Benchmark for Pb3O2I2 (Pnma)

Volume: calculated: r2SCAN+rVV10 28.45 Å³/atom; DFT (r2SCAN) 29.88 Å³/atom | experiment: 28.44 Å³/atom (diffraction)